Simulation summary

At the MEAM (force field) level, rhombohedral MgAl [#166] (-3% uniaxial strain along [1-100]) shows an E_strained − E_unstrained of 3.269 meV atom⁻¹ and a tension-positive uniaxial stress of -1.773 GPa.

According to PBE+SOC, cubic CuAl [#221] has a calculated bandgap energy of 0.00 eV. In the lab, CuAl (C2/m) shows a band gap of 0 eV (metallic, no gap).

At the PBE+U level, hexagonal HgZnS₂ [#186] (at 4.5 GPa) shows a conduction-band effective mass of 0.10 mₑ.

According to PBE, orthorhombic Zn₃Ge₃P₄F₄ [#44] has a mean atomic volume of 19.2 Å3/atom.

At the LDA level, fcc Ni shows an electronic density of states near the Fermi level (within about 0.2 eV) of 1.667 states/eV per atom, an average band velocity magnitude at EF of 2.865 10⁵ m/s, a spin polarization P close to the Fermi level of -79.65 % and a largest atomic spin magnetic moment of 0.650 μB. Experiment gives it an ordered moment of 0.6 μB (fcc, for Ni, 0 K, neutron diffraction).

According to SevenNet-l3i5 (machine-learned potential), NaS [Pm-3m] has a mean atomic volume of 19.7 Å3/atom. Measurements on NaS (R-3m) find a volume of 26.23 Å³/atom (diffraction).

According to PBEsol, FeCo2NiB2 [Fmm2] (-1% biaxial strain in the (100) plane) has a mean atomic volume of 8.4 Å3/atom.

According to MACE-MPA-0+D3(BJ) (machine-learned potential), tetragonal GeSiO₄ [#82] has a mean atomic volume of 15.4 Å3/atom.

At the PET-MAD-S 1.6 (machine-learned potential) level, monoclinic TiPtSe₄ [#10] (remark: doubtful: it includes the strain energy of another functional's geometry) shows a formation enthalpy of -0.77 eV/atom.

According to optB86b-vdW, orthorhombic WMo₃S₈ [#25] (remark: doubtful) has a conduction-band effective mass of 0.72 mₑ.

According to AM05, orthorhombic AuAg₃ [#65] has a calculated bandgap energy of 0.00 eV.

According to PBEsol, rhombohedral MgZnSe₂ [#160] has a lowest q = 0 optical phonon frequency ν_opt (minus sign if imaginary) of 50.71 1/cm and an ε∞ (isotropic average) of 6.013.

At the PBEsol level, cubic Ni₃AgN [#221] shows an electronic density of states near the Fermi level (within about 0.4 eV) of 0.910 states/eV per atom.

According to PBEsol, orthorhombic TlCu₂TaS₄ [#40] (+2.4% biaxial strain in the (001) plane) has a d_max from Tl to its first coordination shell of 3.061 Å and a strain perpendicular to the (001) plane of -0.070 %.

According to PBE, orthorhombic Mn₃Fe₉Co₄ [#47] (+1.5% uniaxial strain along [001], other dimensions held) has a net spin moment of 2.07 μB/atom.

According to HSE06, monoclinic Cu₄In₃GaO₈ [#10] (+1% uniaxial strain along [100]) has a calculated bandgap energy of 1.74 eV.

According to PBEsol, orthorhombic Ti₂Mo₂CN₃ [#44] (+4.5% shear strain between [001] and [100]) has an electronic density of states near the Fermi level (within about 0.2 eV) of 0.358 states/eV per atom, an E_strained − E_unstrained of 11.26 meV atom⁻¹ and a shearing stress (τ) of 8.273 GPa.

At the PBE level, monoclinic Mg₂CdZnSe₄ [#6] (+2% uniaxial strain along [100], other dimensions held) shows a calculated bandgap energy of 1.38 eV.

According to rVV10, rhombohedral Zr₂Rh₄AlBi [#166] has a mean atomic volume of 17.8 Å3/atom.

According to PBE+D3(BJ), trigonal MoVS₂Se₂ [#156] (+1.2% biaxial strain in the (0001) plane) has a unit-cell edge length a of 3.252 Å, a unit cell dimension c of 12.08 Å, a crystallographic density Dx of 5.538 g/cm³, an average nearest-neighbor distance of 2.423 Å, a shortest Mo nearest-neighbour distance of 2.410 Å and a d_max from Mo to its first coordination shell of 2.532 Å.

According to GFN1-xTB (tight binding), hexagonal MoSSe [#187] (+1.5% biaxial strain in the (0001) plane, other dimensions held) (remark: doubtful: it relaxed to a cell whose proportions differ from the given one's by over 8%) has an E_strained − E_unstrained of 4.505 meV atom⁻¹ and a mean biaxial stress (tension positive) of 2.452 GPa.

At the PBEsol level, trigonal Y₃InGa₂N₆ [#156] shows a directionally averaged hole effective mass (harmonic mean) of 0.655 mₑ.

According to rev-vdW-DF2, Mo2S3Te [P3m1] has a calculated bandgap energy of 0.00 eV.

According to LAK, orthorhombic SiSn [#51] (-3.6% biaxial strain in the (100) plane, other dimensions held) has a calculated bandgap energy of 0.00 eV.